DFT results

At the SG4 level, trigonal Bi₂Na₃Cs₃ in P3m1 shows an atomic volume of 43.7 Å³ per atom.
According to SevenNet-l3i5 (machine-learned potential), tetragonal RuNb₂ in I4/mcm (remark: without LO-TO splitting) has an ω_max(Γ) of 198 cm^-1.
According to r2SCAN, GeSe2 in C2/c has an average Ge-site bond length (4 nearest neighbors) of 2.383 angstrom.
According to AM05, tetragonal AlCu₃Ni in I4mm (remark: doubtful: it includes the strain energy of another functional's geometry) has an E_form of -0.10 eV per atom.
At the HSE12 level, tetragonal Al₅CuPtAg in P4mm (uniaxial strain ε = +1.5% along [001]) shows a density of states N(E) averaged over approximately E_F ± 0.2 eV of 0.239 states/eV per atom.
At the PET-OMat-S (machine-learned potential) level, rhombohedral Cu₂NiLa in R3m (remark: without LO-TO splitting) shows an ω_max(Γ) of 234 cm^-1.
According to SG4, orthorhombic CdCu₂SiSe₂Te₂ in Fmm2 has a Debye temperature derived from elastic moduli of 224.9 K.
According to PBEsol, orthorhombic Bi₂SnCaO₈ in Cmmm has an atomic volume of 13.7 Å³ per atom.
According to rVV10, monoclinic C₃H₉ClSi in P2₁/m (under +3.6% shear between [001] and [010]) has a strain energy E_s of 0.137 meV/atom and a τ of 0.132 GPa.
According to AM05, trigonal Ca₂SbI in P3m1 has an atomic volume of 38.2 Å³ per atom.
According to HSE06, Ni2AuAgSn4 in P2/m has a compression modulus of 99 GPa.
At the HSE06 level, tetragonal Ga₃Cu₃SiSe₈ in P-4 shows an atomic volume of 22.7 Å³ per atom.
At the PBEsol level, monoclinic CrMo₂WC₄ in Cm shows an atomic volume of 9.7 Å³ per atom.
According to DD-r²SCANH, C17H10FN3O2 in P-1 (at 1.5 GPa) has a computed minimum vertical band gap of 4.002 eV.
At the HSE06 level, CsGdS2 in P63/mmc shows a maximum atom-resolved spin moment of 6.864 Bohr magnetons.
According to PET-OMat-S (machine-learned potential), tetragonal Sn₂CuSrGe in I4mm has a wavenumber of the lowest-lying optical phonon at the Brillouin zone centre (negative if imaginary) of 66.84 cm^-1.
According to PET-OMat-S (machine-learned potential), cubic CdBe₃S₄ in P-43m has a Voigt–Reuss–Hill shear modulus of 39.49 GPa, a modulus of elasticity (Hill average) of 101.8 GPa, an elastic stiffness coefficient c11 of 120.7 GPa, an elastic stiffness coefficient c12 of 59.93 GPa, an elastic stiffness coefficient c44 of 47.08 GPa and a VRH Poisson's ratio of 0.288.
According to SevenNet-0 (machine-learned potential), monoclinic NiRu₂ in C2/m has a wavenumber of the lowest-lying optical phonon at the Brillouin zone centre (negative if imaginary) of 66.25 cm^-1.
According to mBJ, monoclinic WMg₃N₄ in C2/m ((001) biaxial strain, ε_∥ = +1%, ε_⊥ = 0) has a harmonic average of the effective mass of holes over crystal directions of 1.006 m0.
According to r2SCAN, hexagonal LiLuO₂ in P6₃/mmc has an E_form of -3.10 eV per atom.
According to r²SCAN+D3(BJ), Sr2N in R-3m (remark: without LO-TO splitting) has an ω_max(Γ) of 375 cm^-1.
According to SevenNet-l3i5 (machine-learned potential), tetragonal Ga₄Fe₅Mn in P4/mmm (under +1.12% shear between [100] and [001]) has a strain energy E_s of 0.433 meV/atom and a τ of 0.994 GPa.
When V3B4 (Immm) at ambient pressure is measured, the volume is 8.52 Å³/atom (diffraction). At the r²SCAN-L level, V3B4 in Immm (at 6 GPa) shows an atomic volume of 8.3 Å³ per atom.
According to HSE06, tetragonal Tl₂PBi in I-42d (under +4.5% shear between [001] and [110]) has a computed band gap E_g of 0.00 eV.
At the r2SCAN level, orthorhombic AlScY₂N₄ in Cmmm shows an atomic volume of 12.7 Å³ per atom.
According to HSE06, tetragonal Pb₂Pd₂Sr in P4/nmm has a wavenumber of the lowest-lying optical phonon at the Brillouin zone centre (negative if imaginary) of -29.82 cm^-1.
At the rev-vdW-DF2 level, Mo3WTe2S2Se4 in Pm shows an E_form of -0.60 eV per atom.
At the HSE06+D3 level, trigonal Al₆Se₅S in P3m1 (at a pressure of 0.5 GPa) shows an atomic volume of 24.1 Å³ per atom.
According to PBEsol, cubic MnK₂I₆ in Fm-3m has an E_form of -0.99 eV per atom.
According to PET-OMat-S (machine-learned potential), rhombohedral WAg₂Br₆ in R-3 (remark: doubtful: it includes the strain energy of another functional's geometry) has an E_form of -0.49 eV per atom.
According to PET-OMat-S (machine-learned potential), hexagonal YbRbSe₂ in P6₃/mmc has a wavenumber of the lowest-lying optical phonon at the Brillouin zone centre (negative if imaginary) of 28.44 cm^-1.
According to SevenNet-0 (machine-learned potential), hexagonal AuFe₄GeC₂ in P-6m2 has an atomic volume of 11.3 Å³ per atom.